Calculated properties

According to PBE, CGd2O in I41/amd has a ΔHf of -1.64 eV atom⁻¹.

According to r2SCAN, ZrBeB in P63/mmc has an elastic shear modulus of 157.3 GPa and a modulus of elasticity of 364 GPa.

According to r2SCAN+rVV10, F15Mn4 in C2 has a ΔHf of -2.62 eV atom⁻¹.

According to r2SCAN, KMgH3 in Pm-3m has a ΔHf of -0.36 eV atom⁻¹.

At the r2SCAN+rVV10 level, Cs2Ra2SbBr3 in R-3m shows a density of 4.84 g/cm3, an energy relative to the most stable decomposition products of 30 meV atom⁻¹ and a cohesive energy (E_coh) of 3.36 eV atom⁻¹.

According to PBE, Cs2HgTe2 in Ibam has a V/N of 53.4 Å^3/atom.

At the PBE level, half-Heusler BiPtY shows a V/N of 25.6 Å^3/atom.

When Li2TiO3 (C2/c) is measured, the volume is 8.86 Å³/atom (diffraction). At the r2SCAN+U level, Li2TiO3 in C2/m shows a V/N of 8.8 Å^3/atom.

At the r2SCAN+U+rVV10 level, CsWMoCl7 in P21 shows a largest atomic magnetic moment of 2.03 μB and a μ_0M_s of 0.00 T.

According to r2SCAN+U, CsFeTiO4 in R-3m has a density of 3.30 g/cm3 and an energy relative to the most stable decomposition products of 56 meV atom⁻¹.

At the r2SCAN level, Ag2Cr3NbS8 in C2 shows a V/N of 19.3 Å^3/atom.

According to an optimally tuned hybrid (PBE-based), Bi2O5Se in Cmc21 has an optimally tuned short-range exact-exchange fraction of 23.9 % and a ⟨r²⟩ − ⟨r⟩² of the Wannier function used for tuning of 0.97 Å².

At the r2SCAN level, AgCuF6Rb2 in I4/mmm shows a density of 5.00 g/cm3, an energy relative to the most stable decomposition products of -18 meV atom⁻¹ and a cohesive energy (E_coh) of 3.61 eV atom⁻¹.

As measured, KCoO2 (tetragonal, P4/nmm) has a density of 3.65 g/cm³ (powder, directly measured, not X-ray density). At the PBE+U level, KCoO2 in I-42d shows a density of 3.32 g/cm3.

In the lab, NaNbO3 (Pbcm) shows a smallest direct gap of 4.45 eV (295 K, spectroscopic ellipsometry). According to PBE, NaNbO3 in Cmcm has a calculated smallest valence-to-conduction band separation at the same k-point of 2.46 eV.

At the r2SCAN+rVV10 level, Ca3O9U2 in C2/c shows a calculated smallest valence-to-conduction band separation at the same k-point of 2.05 eV.